Y4PSe2Te in P2/m by DFT-PBEsol => E_form -1.7 eV/atom
LuGaCl6 in C2 by rev-vdW-DF2 (remark: doubtful) => hole effective mass mh* harmonically averaged over directions 1.752 m0
Sn5Pb3Si2 in Imm2, #44, -1.5% (010) biaxial strain by DFT (r2SCAN) => volume 33 Å3/atom
Co2NiCu2 in C2/m, #12, uniaxially strained by +1% along [010] by EAM (force field) => volume 11 Å3/atom
ordered GeS0.25Se0.25Te0.5 in C2/m, #12 by vdW-DF2 => E_form -0.2 eV/atom
NaCl-type yttrium monoselenide by SevenNet-l3i5 (machine-learned potential) => volume 24 Å3/atom; vs experiment: volume = 23.19 Å³/atom (diffraction)
FeRu7 in Fm-3m, #225 by PET-OMat-S (machine-learned potential) => longitudinal sound speed in the polycrystalline material 6.316 km/s, S-wave velocity of the polycrystalline material 3.679 km/s, Debye temperature from elastic constants 510.2 K
indium(II) sulfide in P6_3/mmc, #194 by HSE06+D3(BJ) => theoretical smallest direct gap 1.640 eV, hole effective mass mh* harmonically averaged over directions 0.359 m0; vs experiment: InS (orthorhombic, Pnnm): smallest direct gap = 2.58 eV (single crystal, 10 K, optical absorption)
BaZn2Bi2 in P-3m1 by BEEF-vdW (remark: without LO-TO splitting) => top zone-centre optical mode 122 1/cm
ordered BaN3Br0.5Cl0.5 in Pm, #6 by hybrid DFT (HSE06) => E_form -0.9 eV/atom
TiMoReS6 in P3m1, #156, at a pressure of 4 GPa by hybrid DFT (HSE06) => theoretical electronic band gap 0.0 eV
hexagonal close-packed elemental ruthenium, +1.6% (0001) biaxial strain by DFT-PBEsol => lowest ω_opt(Γ) (< 0 if imaginary) 201.7 1/cm
TiNi3SiGe in P-6m2, #187 by PBEsol+SOC => electronic density of states near the Fermi level (within about 0.2 eV) 0.723 states/eV per atom
Na2ZnSnTe4 in I-4, #82 by hybrid DFT (HSE06) => me* 0.27 m0
CuMg5 in P4/mmm, #123 by DFT-PBEsol => lowest ω_opt(Γ) (< 0 if imaginary) 90.95 1/cm
RuCo3Si8 in Cmmm, #65, at a pressure of 4 GPa by DFT (r2SCAN) => lattice parameter along the a axis 7.524 Å, b lattice parameter 10.91 Å, unit-cell parameter c 3.751 Å, crystallographic density Dx 5.418 g/cc, mean distance to the closest neighbouring atom 2.290 Å, shortest Ru–neighbor distance in the first coordination shell 2.398 Å
LuAu2Sn in Fm-3m, #225 by DFT-PBEsol => crystallographic density Dx 14.15 g/cc, mean distance to the closest neighbouring atom 2.970 Å, lattice parameter along the a axis 6.860 Å, average distance from the Lu site to its 8 nearest neighbors 2.970 Å
Fe14AlPb in Cmmm by DFT-PBEsol => bulk modulus B0 173 GPa
Ag2Ge3 in P6_3/mmc, #194 by PET-OMAD-S (machine-learned potential) => stiffness matrix element C11 76.48 GPa, stiffness matrix element C12 88.57 GPa, stiffness matrix element C13 73.90 GPa, stiffness matrix element C33 90.87 GPa, stiffness matrix element C44 6.11 GPa
WPd7 in I4/mmm, #139 by PET-MAD-S 1.6 (machine-learned potential) (remark: without LO-TO splitting) => top zone-centre optical mode 222 1/cm
Fe2CoB2 in P4/mbm by SevenNet-0 (machine-learned potential) (remark: doubtful: it relaxed to a cell whose proportions differ from the given one's by over 8%) => volume 9 Å3/atom
C4H9PO4S in Pc, #7, uniaxially strained by +1% along [001] by rVV10 (remark: doubtful) => me* 3.50 m0
ordered Al0.75In0.25SF in P3m1, #156 by HSE06+D3 => bulk modulus B0 38 GPa
ordered Cd0.8Hg0.2O in C2/m, #12, (001) plane strained biaxially by +3.6%, remaining dimensions unchanged by DFT-PBEsol (remark: doubtful: the average over energy may be far from the value at the Fermi level itself, and can even change the other way) => electronic density of states near the Fermi level (within about 0.2 eV) 0.287 states/eV per atom
Sc2Ni2Ge3 in Cmcm by hybrid DFT (HSE06) => theoretical electronic band gap 0.0 eV
CsIF in I4/mmm, #139 by DFT-PBEsol => bulk modulus B0 18 GPa
LiMgFeO3 in Imm2, #44, +1.5% uniaxial deformation along [001], cell otherwise fixed by LDA+U => maximum site-projected spin moment 3.989 Bohr magnetons
Ca4Co3Ir3Pb2 in R-3m, #166 by DFT (r2SCAN) => magnetic moment per atom 0.4 μ_B/atom
Ba3AsClBr2 in P4/mmm, #123, with the lattice vectors of Sr3AsClBr2 by DFT-PBEsol => stiffness matrix element C33 140.5 GPa, stiffness matrix element C44 5.31 GPa, νH 0.352
Sr6ZnAl in Cmmm, #65 by vdW-DF-cx (remark: doubtful: it includes the strain energy of another functional's geometry) => energy relative to the ordered I4/mmm structure 4.487 meV atom⁻¹
Fe3Co3Pt2 in Fmmm, #69, -1.5% (010) biaxial strain by DFT-PBEsol => magnetic moment per atom 1.7 μ_B/atom
Pb3Hg2S5 in C2/m, #12 by hybrid DFT (HSE06) => theoretical electronic band gap 0.9 eV